When TaCoCuAl (P4mm) is calculated with PBEsol (remark: without LO-TO splitting), the highest-frequency Γ mode without LO–TO splitting is 326 cm^-1.

We ran r2SCAN on PtAgCu2 (I-4m2) (remark: without LO-TO splitting) and found that its highest-frequency Γ mode without LO–TO splitting is 209 cm^-1.

We ran PBEsol on aluminum arsenide (+0.8% biaxial strain in the (111) plane) (remark: without LO-TO splitting) and found that its highest-frequency Γ mode without LO–TO splitting is 351 cm^-1. In the lab, unstrained AlAs (zinc blende, F-43m) shows a highest zone-centre phonon of 363 cm⁻¹ (Raman).

When gamma-TiAl (P4/mmm) (+3% biaxial strain in the (001) plane) is calculated with r2SCAN (remark: without LO-TO splitting), the highest-frequency Γ mode without LO–TO splitting is 310 cm^-1.

We ran MEAM (force field) on hcp yttrium (P63/mmc) (remark: without LO-TO splitting) and found that its highest-frequency Γ mode without LO–TO splitting is 139 cm^-1.